DFT results

[LDA] Zr2HfSnTe8, sheet, +1.6% biaxial strain in its plane: electronic density of states near the Fermi level (within about 0.2 eV) = 0.345 states/eV per atom
[r²SCAN] orthorhombic Ga₂InN₇Sc₂Y₂ (Imm2, orthorhombic), +1% biaxial strain parallel to (010): distance from indium to the furthest atom in its first coordination sphere = 2.414 Å, strain perpendicular to the (010) plane = -0.771 %
[PBE+D3(BJ)] W2Zr2S5Se3 (P3m1), on the lattice of W2Mo2S5Se3: mean NN distance = 2.485 Å, average distance from the Zr site to its 6 nearest neighbors = 2.491 Å
[PBE] hexagonal Ge₄Li₉ (P6₃/mmc, hexagonal), uniaxial [0001] strain of -2.4%: V/N = 15.5 A^3/atom; vs observed: unstrained Ge4Li9 (Cmcm): volume 16.61 Å³/atom (diffraction)
[r²SCAN] LiMnGaF6 (P321): maximum atom-resolved spin moment = 4.640 μB
[PBE] trigonal GeMnN₂ (P3m1, trigonal), +2% biaxial strain parallel to (0001) (remark: not the ground state): strain perpendicular to the (0001) plane = -0.708 %
[PET-OMat-S (machine-learned potential)] trigonal MoSe₃TaTe (P3m1, trigonal) (remark: doubtful: it includes the strain energy of another functional's geometry): formation energy = -0.58 eV per atom
[r²SCAN] orthorhombic Pb₂SeSnTe₂ (Imm2, orthorhombic), +1.6% biaxial strain parallel to (010), zero out-of-plane strain: energy difference ΔE with respect to the unstrained lattice = 3.999 meV/atom, average in-plane stress (tensile positive) = 1.194 GPa
[PBE] orthorhombic CoPt (Imm2, orthorhombic): net spin moment = 1.09 μB per atom; vs observed: CoPt (P4/mmm): net moment 1.2 μB/atom
[PBE] tetragonal O₆Pb₂TiZr (P4mm, tetragonal), uniaxial [110] strain of -3%: hole eff. mass (directional harmonic avg.) = 0.604 m₀, energy difference ΔE with respect to the unstrained lattice = 3.426 meV/atom, uniaxial stress σ (positive in tension) = -2.920 GPa
[LDA] monoclinic ordered Hf₀.₅Zr₀.₅O₂ (P2₁/c, monoclinic) (remark: doubtful: it includes the strain energy of another functional's geometry): E − E(Pban) = 58.71 meV/atom
[SCAN] alpha-CsI₃Sn (remark: doubtful: it includes the strain energy of another functional's geometry): formation energy = -1.16 eV per atom
[r²SCAN+rVV10] tetragonal Al₃As₂P (I4̄m2, tetragonal): isotropic shear modulus μ (Hill approximation) = 46.77 GPa, E_VRH = 118.1 GPa, C11 = 154.7 GPa, C12 = 32.32 GPa, C13 = 61.52 GPa
[PET-OMAD-S (machine-learned potential)] A15 Cr₃Si, -1.2% biaxial strain parallel to (111): energy difference ΔE with respect to the unstrained lattice = 4.905 meV/atom, average in-plane stress (tensile positive) = -6.008 GPa
[HSE06@PBE] monoclinic Ge₆Se₅Te (Cm, monoclinic), +2.4% [001] uniaxial strain, lateral dimensions fixed (remark: doubtful: the step to a band edge, which was taken from another method's bands, may not hold here): calculated direct gap Eg,dir = 0.498 eV
[PBEsol] cubic Co₂GaMn (Fm3̄m, cubic), with the lattice vectors of MnCo₂Sb: electronic density of states near the Fermi level (within about 0.2 eV) = 0.811 states/eV per atom, mean Fermi velocity ⟨vF⟩ = 1.861 10⁵ m/s, spin polarization near EF = 36.82 %, isotropic shear modulus μ (Hill approximation) = 56.83 GPa, E_VRH = 140.5 GPa, C11 = 125.3 GPa
[GW (G₀W₀@LDA)] rhombohedral BaO₃Ti: calculated direct gap Eg,dir = 4.321 eV; vs observed: BaO3Ti (tetragonal, P4mm): smallest direct gap 3.13 eV (single crystal, 298 K, from k^2 extrapolation, optical absorption edge)
[PBE] rhombohedral GaO₃Sc (R3c, rhombohedral): unit cell dimension a = 5.229 Å, c = 13.96 Å, crystal density = 4.902 g/cc, mean NN distance = 1.980 Å
[PET-OMat-S (machine-learned potential)] orthorhombic Au₂Br₅ClCs₂ (Fmm2, orthorhombic), +3% biaxial strain parallel to (001): energy difference ΔE with respect to the unstrained lattice = 4.169 meV/atom, average in-plane stress (tensile positive) = 0.540 GPa
[PBE] hexagonal BaMn₃Ni₆P₅ (P6₃/mmc, hexagonal): net spin moment = 0.00 μB per atom
[PBEsol] tetragonal NaNbO₂S (P4/mmm, tetragonal), external pressure of 10 GPa: unit cell dimension a = 3.849 Å, c = 4.825 Å, crystal density = 4.181 g/cc, mean NN distance = 2.181 Å, minimum distance from Na to its nearest neighbors = 2.721 Å, distance from sodium to the furthest atom in its first coordination sphere = 2.721 Å
[PET-MAD-S 1.6+D3(BJ) (machine-learned potential)] orthorhombic O₂Si (Ima2, orthorhombic), -3.6% biaxial strain parallel to (001), zero out-of-plane strain: energy difference ΔE with respect to the unstrained lattice = 15.80 meV/atom, average in-plane stress (tensile positive) = -3.813 GPa
[r²SCAN] Pb2SnGe (P-4m2), -3% uniaxial strain along [110]: unit cell dimension a = 4.590 Å, c = 6.648 Å, crystal density = 7.187 g/cc, mean NN distance = 2.804 Å, minimum distance from Sn to its nearest neighbors = 2.897 Å, distance from tin to the furthest atom in its first coordination sphere = 2.897 Å
[PBE] monoclinic ordered Sn₀.₂Ge₀.₈Te (Cm, monoclinic): hole eff. mass (directional harmonic avg.) = 0.171 m₀
[revPBE+D3(BJ)] rhombohedral GaLiS₂ (R3m, rhombohedral): hole eff. mass (directional harmonic avg.) = 0.775 m₀
[PBEsol] RbKCu2 (Fm-3m), at 2 GPa: V/N = 27.4 A^3/atom
[PBE0@PBE] monoclinic ordered Sn₀.₁₂₅Ge₀.₁₂₅Si₀.₇₅ (Cm, monoclinic), +0.8% biaxial strain parallel to (010): calculated bandgap = 1.46 eV
[LDA] purple plague (AuAl2) (Fm-3m): electronic density of states near the Fermi level (within about 0.2 eV) = 0.303 states/eV per atom, mean Fermi velocity ⟨vF⟩ = 10.93 10⁵ m/s
[r²SCAN] rhombohedral AgMo (R3̄m, rhombohedral): electronic density of states near the Fermi level (within about 0.2 eV) = 0.720 states/eV per atom, mean Fermi velocity ⟨vF⟩ = 6.269 10⁵ m/s
[WC+U] hexagonal Gd2O3 (P-3m1): net spin moment = 2.80 μB per atom
[PBE] cubic C₃Ge₅ (P4̄3m, cubic), uniaxial [001] strain of -2%: V/N = 14.7 A^3/atom
[PBE] HfWO5 (Pm): crystal density = 7.475 g/cc, mean NN distance = 1.902 Å, unit cell dimension a = 3.920 Å, b = 3.820 Å, c = 6.644 Å, cell angle beta (conventional cell) = 99.06 degrees